First-principles data

Compound & Symmetry & System & Functional & Result & experiment \\
\hline
melilite-type Sr$_2$MnGe$_2$OS$_6$ & - & antiferromagnetic order between adjacent (100) planes & r²SCAN & computed band gap E$_g$ 2.41 eV & Sr2MnGe2OS6 (P-421m): band gap = 3.2 eV (powder, diffuse reflectance) \\
Ga$_2$CuAgO$_4$ & P$\bar{6}$m2, No. 187 & - & B3PW91 & computed smallest valence-to-conduction band gap at the same k-point 3.302 eV & - \\
Cd$_5$HgS$_3$TeSe$_2$ & Cm, No. 8 & biaxially strained by -1.6% in the (001) plane & GGA-PBEsol & atomic volume 27.1 Å³ per atom & - \\
CsK$_2$Au$_3$Sb$_2$ & R$\bar{3}$m, No. 166 & - & WC & lowest optical phonon frequency at Γ (imaginary shown as negative) 35.93 1/cm & - \\
Mo2Re2S3Te5 & P3m1 & - & r²SCAN & total magnetic moment per atom 0.08 μB/atom & - \\
BaCa2Al & Cmcm & on the lattice of BaCa2Sn & GGA-PBEsol & average DOS within approximately ±0.2 eV of the Fermi level 1.154 states/eV per atom; G$_{VRH}$ 9.04 GPa; modulus of elasticity (Hill average) 23.53 GPa; Hill-averaged Poisson ratio 0.301; polycrystalline longitudinal elastic wave velocity v$_l$ 3.459 km/s; transverse acoustic velocity v$_T$ in polycrystalline form 1.844 km/s & - \\
RhNiAl & P3m1, No. 156 & - & HSE06 & average DOS within approximately ±0.2 eV of the Fermi level 0.366 states/eV per atom; spin polarization around the Fermi energy 2.02 %; maximum spin magnetic moment on a single atom 1.250 μ_B & - \\
cubic perovskite AlBiO3 & Pm-3m & - & HISS & computed smallest valence-to-conduction band gap at the same k-point 3.545 eV & - \\